r2SCAN + SOC predicts that La2ZnSnS5 in Cmc21 has a r²SCAN energy gap with spin-orbit interaction of 0.79 eV.
r2SCAN + SOC predicts that ferroelectric colemanite (CaB3O4(OH)3·H2O) has a r²SCAN energy gap with spin-orbit interaction of 6.34 eV.
r2SCAN + SOC gives C14H14O5 in P-1 a r²SCAN energy gap with spin-orbit interaction of 2.25 eV.
r2SCAN + SOC predicts that BS6Y3 in Cmc21 has a r²SCAN energy gap with spin-orbit interaction of 2.27 eV.
r2SCAN + SOC predicts that C2LiO6Rh in R-3 has a r²SCAN energy gap with spin-orbit interaction of 2.37 eV.
r2SCAN + SOC gives LaP3Sr3 in P213 a r²SCAN energy gap with spin-orbit interaction of 1.50 eV.
r2SCAN + SOC gives Ga2O4Sr in P21/c a r²SCAN energy gap with spin-orbit interaction of 3.85 eV. When Ga2O4Sr (phase not stated) is measured, the optical gap is 4.7 eV (optical absorption).
r2SCAN + SOC predicts that YHIBr in R3m has a r²SCAN energy gap with spin-orbit interaction of 3.29 eV.
r2SCAN + SOC gives BaLa7Mg5Nb3O24 in P1 a r²SCAN energy gap with spin-orbit interaction of 3.64 eV.
r2SCAN + SOC predicts that CaN2Sn in Pna21 has a r²SCAN energy gap with spin-orbit interaction of 1.80 eV. Experimentally, CaN2Sn (R-3m) has a band gap of 2.3 eV (UV-vis diffuse reflectance).
r2SCAN + SOC predicts that cubic O7P2Zr in Pa-3 has a r²SCAN energy gap with spin-orbit interaction of 5.30 eV.
r2SCAN + SOC gives CuILaP in R-3m a r²SCAN energy gap with spin-orbit interaction of 0.99 eV.
r2SCAN + SOC gives BaK2O8S2 in R-3m a r²SCAN energy gap with spin-orbit interaction of 6.74 eV.
r2SCAN + SOC gives F6HfSr in P21/c a r²SCAN energy gap with spin-orbit interaction of 8.12 eV.
r2SCAN + SOC gives Ag2O5Si2 in Pbcn a r²SCAN energy gap with spin-orbit interaction of 1.64 eV.
r2SCAN + SOC predicts that AgBi3O10P2 in P1 has a r²SCAN energy gap with spin-orbit interaction of 2.19 eV.
r2SCAN + SOC predicts that Ag2SiTe4Zn in I-4 has a r²SCAN energy gap with spin-orbit interaction of 0.95 eV.
r2SCAN + SOC predicts that MgO6PtSc2 in R-3 has a r²SCAN energy gap with spin-orbit interaction of 2.63 eV.
r2SCAN + SOC gives Ba5Zr2N6 in P-1 a r²SCAN energy gap with spin-orbit interaction of 1.89 eV.
r2SCAN + SOC gives RbAgI2 in Cmcm a r²SCAN energy gap with spin-orbit interaction of 2.37 eV.
r2SCAN + SOC gives C13H9BrO in P-1 a r²SCAN energy gap with spin-orbit interaction of 3.10 eV.
r2SCAN + SOC gives C16H17NO2S in P21 a r²SCAN energy gap with spin-orbit interaction of 4.06 eV.
r2SCAN + SOC predicts that CdOSSr in P63mc has a r²SCAN energy gap with spin-orbit interaction of 2.38 eV.
r2SCAN + SOC gives BaPt4P6 in C2/c a r²SCAN energy gap with spin-orbit interaction of 0.75 eV.
r2SCAN + SOC predicts that ordered Cs0.6Li0.4Br in Imm2 has a r²SCAN energy gap with spin-orbit interaction of 5.11 eV.
r2SCAN + SOC predicts that MoO12Y6 in R-3 has a r²SCAN energy gap with spin-orbit interaction of 2.62 eV.
r2SCAN + SOC gives Ag2CdS3SeSn in Cm a r²SCAN energy gap with spin-orbit interaction of 0.52 eV.
r2SCAN + SOC gives K6OBr4 in R-3c a r²SCAN energy gap with spin-orbit interaction of 2.26 eV.
r2SCAN + SOC predicts that BiB2O4(OH) in P31 has a r²SCAN energy gap with spin-orbit interaction of 3.33 eV. Experimentally, it has a band gap of 4.28 eV (powder, 295 K, UV-Vis diffuse reflectance).
r2SCAN + SOC predicts that CuSSe2SnY in Cmcm has a r²SCAN energy gap with spin-orbit interaction of 1.43 eV.
r2SCAN + SOC predicts that HgO6Pb2S in P-1 has a r²SCAN energy gap with spin-orbit interaction of 2.92 eV.
r2SCAN + SOC gives F4LuRb in Cmcm a r²SCAN energy gap with spin-orbit interaction of 5.66 eV.